DFT results

r²SCAN+rVV10 gives alunite (Al3H6KO14S2) a lattice parameter a of 6.972 Å and a lattice parameter c of 16.991 Å. When Al3H6KO14S2 (R-3m) is measured, a = 6.982, c = 17.32 Å (alunite).
HSE06 gives layered perovskite Sr2RuO4 in I4/mmm a lattice parameter a of 3.873 Å and a lattice parameter c of 12.709 Å. Measurements on Sr2RuO4 (I4/mmm) find a = 3.869, c = 12.746 Å (295 K, diffraction).
revTPSS predicts that H2Mg7O16Si4 in No. 5 has a lattice parameter a of 10.244 Å, a lattice parameter b of 11.645 Å, a lattice parameter c of 5.691 Å and an interaxial angle β of 126.48 deg.
HSE06+D3 gives titanium boride (TiB) in No. 62 a lattice parameter a of 5.991 Å, a lattice parameter b of 2.994 Å and a lattice parameter c of 4.471 Å. Measurements on TiB (Pnma) find a = 6.14, b = 3.06, c = 4.57 Å (polycrystal, Debye-Scherrer X-ray powder diffraction, on the paper's own axes).
revPBE predicts that lutetium nickel silicide (LuNiSi3) in No. 65 has a lattice parameter a of 3.919 Å, a lattice parameter b of 20.994 Å and a lattice parameter c of 3.923 Å.
revTPSS predicts that intermetallic Ti2Ga in No. 194 has a lattice parameter a of 4.483 Å and a lattice parameter c of 5.408 Å. Experiment gives Ti2Ga (P63/mmc) a = 4.51, c = 5.5 Å (B8_2).
SCAN gives orthorhombic PdSe2 a lattice parameter a of 5.734 Å, a lattice parameter b of 5.873 Å and a lattice parameter c of 8.153 Å. When it is measured, a = 5.741, b = 5.866, c = 7.691 Å (powder, on the paper's own axes).
rev-vdW-DF2 gives molybdenum iodide (MoI2) in No. 64 a lattice parameter a of 15.805 Å, a lattice parameter b of 12.608 Å and a lattice parameter c of 12.602 Å. Experiment gives it a = 15.803, b = 12.562, c = 12.562 Å (diffraction, on the paper's own axes).
r²SCAN0 gives LaOs4Sb12 in Im-3 a lattice parameter a of 9.284 Å. In the lab, LaOs4Sb12 (Im-3) shows a = 9.303 Å (X-ray diffraction).
HSE06 gives cesium erbium zinc telluride (CsErZnTe3) in No. 63 a lattice parameter a of 4.404 Å, a lattice parameter b of 17.211 Å and a lattice parameter c of 11.631 Å. Measurements on it find a = 4.36, b = 16.706, c = 11.534 Å (153 K, diffraction, on the paper's own axes).
vdW-DF3-opt2 predicts that olivine-type GeMg2Se4 has a lattice parameter a of 13.476 Å, a lattice parameter b of 7.845 Å and a lattice parameter c of 6.349 Å.
rev-vdW-DF2 gives Na2OSb2Ti2 in No. 139 a lattice parameter a of 4.118 Å and a lattice parameter c of 16.678 Å. In experiments on it, a = 4.144, c = 16.561 Å.
AM05 predicts that L12 In3Yb has a lattice parameter a of 4.558 Å. Measurements on it find a = 4.616 Å (diffraction).
PBEsol predicts that Bi3ClO4 in No. 15 has a lattice parameter a of 19.150 Å, a lattice parameter b of 5.667 Å, a lattice parameter c of 5.679 Å and an interaxial angle β of 107.08 deg.
LAK predicts that Cr5Si3 in I4/mcm has a lattice parameter a of 9.346 Å and a lattice parameter c of 4.719 Å. When it is measured, a = 9.188, c = 4.65 Å (T1 tetragonal).
PBE+D3 predicts that vanadium chloride (VCl3) in No. 148 has a lattice parameter a of 5.934 Å and a lattice parameter c of 17.341 Å. Experiment gives it a = 6.01, c = 17.34 Å (single crystal).
RPBE gives wolframite InO4Ta in No. 13 a lattice parameter a of 4.922 Å, a lattice parameter b of 5.933 Å, a lattice parameter c of 5.256 Å and an interaxial angle β of 91.48 deg. Measurements on it find a = 4.832 Å (powder XRD, on the paper's own axes).
r²SCAN predicts that LaIr3 in R-3m has a lattice parameter a of 5.384 Å and a lattice parameter c of 26.566 Å. Measurements on it find a = 5.32, c = 26.34 Å (rhombohedral PuNi3 type, hexagonal setting, diffraction).
r²SCAN0 gives Bi2Br9Cs3 perovskite a lattice parameter a of 8.022 Å and a lattice parameter c of 9.914 Å. In the lab, it shows a = 7.956, c = 9.841 Å (powder XRD).
PBEsol gives monoclinic O4WZn a lattice parameter a of 4.665 Å, a lattice parameter b of 5.715 Å, a lattice parameter c of 4.908 Å and an interaxial angle β of 90.59 deg. In the lab, O4WZn (P2/c) shows a = 4.699, b = 5.729, c = 4.937 Å (single crystal, 293 K, single-crystal X-ray diffraction, on the paper's own axes).
r²SCAN gives ulexite (NaCaB5O6(OH)6·5H2O) a lattice parameter a of 6.608 Å, a lattice parameter b of 8.740 Å, a lattice parameter c of 12.751 Å, an α of 105.26 deg, an interaxial angle β of 90.34 deg and a γ of 108.94 deg.
r²SCANh predicts that Ag2RbS4Sb in No. 154 has a lattice parameter a of 6.669 Å and a lattice parameter c of 16.754 Å. As measured, it has a = 6.63, c = 16.7 Å (diffraction).
LDA gives potassium chromium oxide (K2CrO4) in No. 62 a lattice parameter a of 7.445 Å, a lattice parameter b of 5.648 Å and a lattice parameter c of 10.052 Å. When it is measured, a = 5.92 Å (oP28, on the paper's own axes).
r²SCAN+D3 predicts that copper cobalt tin sulfide (Cu2CoSnS4) in No. 121 has a lattice parameter a of 5.345 Å and a lattice parameter c of 10.652 Å. As measured, Cu2CoSnS4 (I-42m) has a = 5.4, c = 10.796 Å (stannite, powder XRD).